SevenNet-l3i5 (machine-learned potential) predicts that Pt8AgAu [P2/m] has a shear modulus (Hill average) of 50.18 GPa, a Young's modulus (Hill average) of 139.5 GPa, a Poisson's ratio (Hill average) of 0.390, a longitudinal speed of sound in a polycrystal of 3.800 km/s, a transverse speed of sound in a polycrystal of 1.614 km/s and an elastic Debye temperature of 215.2 K.

MACE-MPA-0 (machine-learned potential) gives Ti$_{3}$TaC$_{2}$ [R$\bar{3}$m] a shear modulus (Hill average) of 54.26 GPa, a Young's modulus (Hill average) of 146.4 GPa, an elastic constant C11 of 335.0 GPa, an elastic constant C12 of 111.1 GPa, an elastic constant C13 of 86.46 GPa and an elastic constant C33 of 237.6 GPa.

PET-OMat-S (machine-learned potential) predicts that GaAl5As5Sb [P3m1] has a shear modulus (Hill average) of 37.11 GPa, a Young's modulus (Hill average) of 92.77 GPa, an elastic constant C11 of 115.8 GPa, an elastic constant C12 of 36.56 GPa, an elastic constant C13 of 31.05 GPa and an elastic constant C33 of 127.5 GPa.

PET-OMAD-S (machine-learned potential) gives InGa$_{5}$BSb$_{7}$ [R3m] a shear modulus (Hill average) of 24.80 GPa, a Young's modulus (Hill average) of 63.95 GPa, an elastic constant C11 of 85.44 GPa, an elastic constant C12 of 32.67 GPa, an elastic constant C13 of 28.96 GPa and an elastic constant C33 of 104.9 GPa.

MACE-MPA-0 (machine-learned potential) gives Cs$_{2}$CaClI$_{3}$ [Immm] a shear modulus (Hill average) of 7.67 GPa, a Young's modulus (Hill average) of 19.44 GPa, a Poisson's ratio (Hill average) of 0.268, a longitudinal speed of sound in a polycrystal of 2.596 km/s, a transverse speed of sound in a polycrystal of 1.461 km/s and an elastic Debye temperature of 133.4 K.

MACE-MPA-0 (machine-learned potential) predicts that Sc$_{2}$CaSnO$_{6}$ [R3] has a shear modulus (Hill average) of 68.74 GPa, a Young's modulus (Hill average) of 178.2 GPa, an elastic constant C11 of 257.4 GPa, an elastic constant C12 of 119.0 GPa, an elastic constant C13 of 88.73 GPa and an elastic constant C33 of 213.7 GPa.

SevenNet-0 (machine-learned potential) predicts that Lu$_{6}$WS$_{12}$ [R$\bar{3}$] has a shear modulus (Hill average) of 24.72 GPa, a Young's modulus (Hill average) of 65.98 GPa, an elastic constant C11 of 99.03 GPa, an elastic constant C12 of 55.24 GPa, an elastic constant C13 of 48.38 GPa and an elastic constant C33 of 96.58 GPa.

MACE-MPA-0 (machine-learned potential) gives ordered Rb₀.₅K₁.₅In₂PbSn [No. 107] a shear modulus (Hill average) of 8.05 GPa, a Young's modulus (Hill average) of 20.59 GPa, a highest zone-centre vibration of the computed cell of 113.1 cm⁻¹, an energy of mixing from Rb2In2PbSn and K2In2PbSn in the P4mm structure of -0.647 meV/atom, a Poisson's ratio (Hill average) of 0.279 and a longitudinal speed of sound in a polycrystal of 2.296 km/s.

GGA-PBEsol gives BaSrSn$_{2}$S$_{6}$ [Amm2] a shear modulus (Hill average) of 23.66 GPa, a Young's modulus (Hill average) of 62.52 GPa, a Poisson's ratio (Hill average) of 0.321, a longitudinal speed of sound in a polycrystal of 4.376 km/s, a transverse speed of sound in a polycrystal of 2.246 km/s and an elastic Debye temperature of 262.7 K.

MACE-MPA-0 (machine-learned potential) gives YbNi$_{4}$Zn [F$\bar{4}$3m] a shear modulus (Hill average) of 58.03 GPa, a Young's modulus (Hill average) of 150.5 GPa, an elastic constant C11 of 187.9 GPa, an elastic constant C12 of 90.83 GPa, an elastic constant C44 of 65.38 GPa and a Poisson's ratio (Hill average) of 0.296.

PET-MAD-S 1.6 (machine-learned potential) predicts that Pd$_{7}$In [Fm$\bar{3}$m] has a shear modulus (Hill average) of 42.26 GPa, a Young's modulus (Hill average) of 116.3 GPa, an elastic constant C11 of 187.3 GPa, an elastic constant C12 of 140.6 GPa, an elastic constant C44 of 62.83 GPa and a Poisson's ratio (Hill average) of 0.376.

SevenNet-l3i5 (machine-learned potential) predicts that CoRh$_{2}$Ni [I$\bar{4}$m2] has a shear modulus (Hill average) of 70.06 GPa, a Young's modulus (Hill average) of 192.8 GPa, an elastic constant C11 of 301.5 GPa, an elastic constant C12 of 277.7 GPa, an elastic constant C13 of 205.7 GPa and an elastic constant C33 of 348.6 GPa.

PET-OMAD-S (machine-learned potential) gives MgGa$_{2}$Se$_{4}$ (magnesium gallium selenide) [P$\bar{4}$2m] a shear modulus (Hill average) of 19.64 GPa, a Young's modulus (Hill average) of 50.61 GPa, an elastic constant C11 of 61.46 GPa, an elastic constant C12 of 43.03 GPa, an elastic constant C13 of 26.35 GPa and an elastic constant C33 of 51.70 GPa.

PET-OMAD-S (machine-learned potential) gives WPd3Cu2 [P4/mmm] a shear modulus (Hill average) of 78.10 GPa, a Young's modulus (Hill average) of 206.6 GPa, an elastic constant C11 of 305.0 GPa, an elastic constant C12 of 123.8 GPa, an elastic constant C13 of 166.4 GPa and an elastic constant C33 of 231.1 GPa.

r²SCAN predicts that InGaPAs [P3m1] has a shear modulus (Hill average) of 39.09 GPa, a Young's modulus (Hill average) of 98.76 GPa, an elastic constant C11 of 124.9 GPa, an elastic constant C12 of 46.46 GPa and an elastic constant C13 of 32.30 GPa.

PET-OMat-S (machine-learned potential) predicts that ScPdGa [P-6m2] has a shear modulus (Hill average) of 34.49 GPa, a Young's modulus (Hill average) of 92.34 GPa, an elastic constant C11 of 189.8 GPa, an elastic constant C12 of 117.5 GPa, an elastic constant C13 of 59.29 GPa and an elastic constant C33 of 95.70 GPa.

PET-OMAD-S (machine-learned potential) predicts that GeSi7 [Cmm2] has a shear modulus (Hill average) of 35.93 GPa, a Young's modulus (Hill average) of 93.64 GPa, a Poisson's ratio (Hill average) of 0.303, a Vickers hardness (empirical estimate) of 5.425 GPa, a longitudinal speed of sound in a polycrystal of 6.985 km/s and a transverse speed of sound in a polycrystal of 3.713 km/s.

Experimentally, ZnSe (F-43m) has a shear modulus of 28.9 GPa (polycrystal, ultrasonic pulse-echo overlap), a Young's modulus of 71 GPa (298 K, Irtran 4), a Poisson's ratio of 0.29, a longitudinal speed of sound of 4.27 km/s (298 K) and a transverse speed of sound of 2.46 km/s. PET-OMAD-S (machine-learned potential) predicts that zinc-blende ZnSe has a shear modulus (Hill average) of 27.78 GPa, a Young's modulus (Hill average) of 72.56 GPa, an energy relative to the wurtzite structure of -3.16 meV/atom, a Poisson's ratio (Hill average) of 0.306, a longitudinal speed of sound in a polycrystal of 4.308 km/s and a transverse speed of sound in a polycrystal of 2.277 km/s.

GGA-PBEsol gives CuGeF$_{6}$ [P$\bar{1}$] a shear modulus (Hill average) of 26.82 GPa, a Young's modulus (Hill average) of 62.41 GPa, a largest spin moment on one atom of 0.750 μB, a Poisson's ratio (Hill average) of 0.163, a longitudinal speed of sound in a polycrystal of 3.930 km/s and a transverse speed of sound in a polycrystal of 2.493 km/s.

EAM (force field) gives Ta10CoCu [C2/m] a shear modulus (Hill average) of 52.93 GPa, a Young's modulus (Hill average) of 143.2 GPa, a highest zone-centre vibration of the computed cell of 177.6 cm⁻¹, an energy of mixing from Ta5Cu and Ta5Co in the Cmmm structure of -0.212 meV/atom, a Poisson's ratio (Hill average) of 0.353 and a longitudinal speed of sound in a polycrystal of 3.845 km/s.

PET-OMat-S+D3(BJ) (machine-learned potential) gives Hg4Te3Se [Pm] a shear modulus (Hill average) of 9.26 GPa, a Young's modulus (Hill average) of 24.75 GPa, a highest zone-centre vibration of the computed cell of 160.3 cm⁻¹, an energy of mixing from HgSe and HgTe in the Pnma structure of 4.943 meV/atom and a Poisson's ratio (Hill average) of 0.337.

PET-OMat-S (machine-learned potential) predicts that RbNaSe [P4/nmm] has a shear modulus (Hill average) of 10.30 GPa, a Young's modulus (Hill average) of 26.04 GPa, an elastic constant C11 of 34.95 GPa, an elastic constant C12 of 6.67 GPa, an elastic constant C13 of 13.44 GPa and an elastic constant C33 of 28.53 GPa.

SevenNet-l3i5 (machine-learned potential) predicts that Nb$_{2}$Ti$_{2}$CN$_{3}$ [Pm] has a shear modulus (Hill average) of 135.6 GPa, a Young's modulus (Hill average) of 348.4 GPa, a Poisson's ratio (Hill average) of 0.285, a longitudinal speed of sound in a polycrystal of 8.346 km/s, a transverse speed of sound in a polycrystal of 4.580 km/s and an elastic Debye temperature of 688.3 K.

PET-MAD-S 1.6 (machine-learned potential) predicts that La$_{6}$AsP$_{2}$Sb$_{3}$ [C2/m] has a shear modulus (Hill average) of 37.33 GPa, a Young's modulus (Hill average) of 91.11 GPa, a highest zone-centre vibration of the computed cell of 206.6 cm⁻¹, an energy of mixing from La2AsSb and La2PSb in the R-3m structure of 0.423 meV/atom, a Poisson's ratio (Hill average) of 0.220 and a longitudinal speed of sound in a polycrystal of 4.203 km/s.

GGA-PBEsol predicts that Hg$_{2}$Zn$_{3}$SeTe$_{4}$ [R3m] has a shear modulus (Hill average) of 18.93 GPa, a Young's modulus (Hill average) of 50.20 GPa, an elastic constant C11 of 76.70 GPa, an elastic constant C12 of 34.52 GPa, an elastic constant C13 of 31.26 GPa and an elastic constant C33 of 86.25 GPa.

PET-OMAD-S+D3(BJ) (machine-learned potential) predicts that ordered Mg$_{0.2}$Zn$_{0.8}$Se [R3m] has a shear modulus (Hill average) of 23.46 GPa, a Young's modulus (Hill average) of 62.63 GPa, an elastic constant C11 of 102.0 GPa, an elastic constant C12 of 46.55 GPa, an elastic constant C13 of 39.90 GPa and an elastic constant C33 of 111.6 GPa.

MACE-MPA-0 (machine-learned potential) gives Y$_{3}$RhAl$_{3}$Sn$_{2}$ [P$\bar{6}$2m] a shear modulus (Hill average) of 49.62 GPa, a Young's modulus (Hill average) of 123.2 GPa, an elastic constant C11 of 123.7 GPa, an elastic constant C12 of 49.81 GPa, an elastic constant C13 of 52.40 GPa and an elastic constant C33 of 166.8 GPa.

MACE-MPA-0 (machine-learned potential) gives Pd2AgSb [Fm-3m] a shear modulus (Hill average) of 19.84 GPa, a Young's modulus (Hill average) of 56.15 GPa, an elastic constant C11 of 122.5 GPa, an elastic constant C12 of 104.5 GPa, an elastic constant C44 of 33.44 GPa and a Poisson's ratio (Hill average) of 0.415.

PET-MAD-S 1.6 (machine-learned potential) gives TaTiZnGa [I$\bar{4}$m2] a shear modulus (Hill average) of 71.25 GPa, a Young's modulus (Hill average) of 180.7 GPa, an elastic constant C11 of 175.3 GPa, an elastic constant C12 of 117.2 GPa, an elastic constant C13 of 93.92 GPa and an elastic constant C33 of 208.6 GPa.

GGA-PBEsol predicts that Tl$_{2}$Ga$_{2}$S$_{2}$TeSe [Pm] has a shear modulus (Hill average) of 18.85 GPa, a Young's modulus (Hill average) of 46.08 GPa, a Poisson's ratio (Hill average) of 0.222, a longitudinal speed of sound in a polycrystal of 2.763 km/s and a transverse speed of sound in a polycrystal of 1.651 km/s.

MACE-MPA-0 (machine-learned potential) gives Ta$_{2}$PtAl$_{3}$ [R$\bar{3}$m] a shear modulus (Hill average) of 100.1 GPa, a Young's modulus (Hill average) of 259.0 GPa, an elastic constant C11 of 344.1 GPa, an elastic constant C12 of 152.2 GPa, an elastic constant C13 of 130.5 GPa and an elastic constant C33 of 365.9 GPa.

GGA-PBEsol gives K3La2YTe6 [C2/m] a shear modulus (Hill average) of 16.16 GPa, a Young's modulus (Hill average) of 40.60 GPa, a highest zone-centre vibration of the computed cell of 158.9 cm⁻¹, an energy of mixing from KLaTe2 and KYTe2 in the R-3m structure of 3.981 meV/atom, a Poisson's ratio (Hill average) of 0.257 and a longitudinal speed of sound in a polycrystal of 3.230 km/s.